First-principles data

Formula; Symmetry; System; Functional; Remark; Result; lab value
Mg2PdSn2(001) slab; I4_1/amd, No. 141; 4.9-Å-thick slab; HISS; doubtful: it includes the strain energy of another functional's geometry; surface energy 0.88 J/m2; -
Sr4Pd5Zn3; P-6m2, No. 187; -; HSE06; -; density of states within about 0.4 eV of the Fermi level 0.312 states/eV per atom; -
AgCu3In(001) slab; P-1, No. 2; 18.2-Å-thick slab; PBEsol; -; surface energy 1.12 J/m2; -
alpha-copper(I) tetrabromoaluminate(101) slab; P-42c, No. 112; 15.0-Å-thick slab; HSE12; -; theoretical smallest direct gap 4.667 eV; bulk CuAlBr4 (P-42c): optical gap = 4.39 eV (powder, diffuse reflectance onset)